We ran r2SCAN on Sc6SiGeC2 (#225) and found that its crystallographic density Dx is 3.779 g/cm3, its average nearest-neighbor distance is 2.396 Å, its cell parameter a is 8.851 Å, its mean Si–neighbor distance (12 nearest neighbors) is 3.129 Å and its mean Ge–neighbor distance (12 nearest neighbors) is 3.129 Å.

When Sc2Te2S (C2/c) is calculated with r2SCAN, the crystallographic density Dx is 4.704 g/cm3, the average nearest-neighbor distance is 2.713 Å, the cell parameter a is 6.828 Å, the b-axis lattice constant is 12.08 Å, the c lattice constant is 6.767 Å and the β angle of the conventional unit cell is 107.4 degrees.

When LuInB2O6 (#148) is calculated with r2SCAN, the crystallographic density Dx is 6.184 g/cm3, the average nearest-neighbor distance is 1.545 Å, the cell parameter a is 4.886 Å, the c lattice constant is 15.87 Å, the mean Lu–neighbor distance (6 nearest neighbors) is 2.237 Å and the mean In–neighbor distance (6 nearest neighbors) is 2.177 Å.

We ran r2SCAN on Co3NiSi8 (Pm-3m) (+4.5% biaxial strain in the (110) plane) and found that its crystallographic density Dx is 4.840 g/cm3, its average nearest-neighbor distance is 2.320 Å, its minimum first-shell distance around Co is 2.314 Å, its longest Co–X distance (X = first-shell neighbor) is 2.360 Å and its (110) out-of-plane strain is -4.203 %.

We ran PBEsol on YOsGe3 (I4mm) and found that its crystallographic density Dx is 8.754 g/cm3, its average nearest-neighbor distance is 2.530 Å, its cell parameter a is 4.337 Å, its c lattice constant is 10.02 Å and its ⟨dNN⟩ (Y site, 17-fold coordination) is 3.317 Å.

We ran HSE06 on CdZnAlIn3O8 (#160) and found that its crystallographic density Dx is 6.457 g/cm3, its average nearest-neighbor distance is 2.002 Å, its cell parameter a is 6.347 Å, its c lattice constant is 14.98 Å, its mean In–neighbor distance (4 nearest neighbors) is 2.147 Å and its mean Al–neighbor distance (4 nearest neighbors) is 1.868 Å.

When LuAu2AgGa2 (#164) is calculated with r2SCAN, the crystallographic density Dx is 12.27 g/cm3, the average nearest-neighbor distance is 2.725 Å, the cell parameter a is 4.475 Å, the c lattice constant is 6.367 Å and the ⟨dNN⟩ (Lu site, 14-fold coordination) is 3.100 Å.

We ran HSE06 on bixbyite gallium sesquioxide and found that its crystallographic density Dx is 6.271 g/cm3, its average nearest-neighbor distance is 1.938 Å, its cell parameter a is 9.260 Å and its ⟨dNN⟩ (Ga site, 6-fold coordination) is 1.996 Å. As measured, Ga2O3 (Ia-3) has a = 9.255 Å (film, X-ray diffraction). As measured, Ga2O3 (α, R-3c) has a density of 6.44 g/cm³ (X-ray density).